Simulation summary

At the DFT (PBEsol) level, trigonal Co2ZnGe2 in P-3m1 shows a volume of 13.1 Å³ per atom. According to SevenNet-0 (machine-learned potential), InAl4Sb3As2 in R3m has a volume of 28.7 Å³ per atom. At the r²SCAN+SOC level, Ag4Sc in I4/m shows a volume of 17.7 Å³ per atom. In the lab, it shows a volume of 17.58 Å³/atom (diffraction). According to SCAN, chalcopyrite silver gallium telluride has a volume of 30.2 Å³ per atom. Measurements on it find a volume of 29.51 Å³/atom (diffraction). At the DFT (PBEsol) level, Ta3TiW4 in P4/mmm shows a volume of 16.3 Å³ per atom. At the DFT (PBEsol) level, rhombohedral Ba2SrMn2O8 in R-3m (biaxial ε∥ = +0.75%, (0001) plane) shows a volume of 14.8 Å³ per atom. At the r²SCAN+SOC level, ScTiV2P2 in I4mm shows a volume of 14.4 Å³ per atom. At the DFT (LDA) level, alpha-Ti in P63/mmc shows a volume of 16.1 Å³ per atom. Experiment gives it a volume of 17.66 Å³/atom (diffraction). According to OFR2, cubic Be4Te3O in P-43m has a volume of 17.6 Å³ per atom. According to DFT (PBEsol), orthorhombic HfTa2WC4 in Pmm2 has a volume of 11.0 Å³ per atom. According to GFN1-xTB (tight binding), NiAs-type aluminum arsenide in P6_3/mmc (remark: doubtful: it relaxed to a cell whose proportions differ from the given one's by over 8%) has a volume of 16.8 Å³ per atom. In experiments on AlAs (F-43m), the volume is 22.67 Å³/atom (diffraction). At the rVV10 level, tetragonal Nb4Si3GeS4 in I-42m shows a volume of 16.3 Å³ per atom.